DFT results

When ε-FeSi in P213 is calculated with BEEF-vdW, the bulk modulus is 218 GPa. Measurements on it find a bulk modulus of 168 GPa (B20 cubic, 300 K, high-pressure powder XRD). We ran DFT (PBE) on Tl₂SnS₃ in C2/m and found that its computed least direct gap is 0.92 eV. Measurements on it find a band gap of 1.44 eV (monoclinic). We ran r2SCAN+rVV10 on bcc barium and found that its lattice constant a is 5.006 Å. Experiment gives it a = 5.02 Å (bcc, 298 K). We ran PBE0 on InGaO₃ II and found that its lattice constant a is 3.316 Å and its lattice constant c is 12.043 Å. In experiments on it, a = 3.31, c = 12.039 Å (database record of J. Inorg. Nucl. Chem. 30).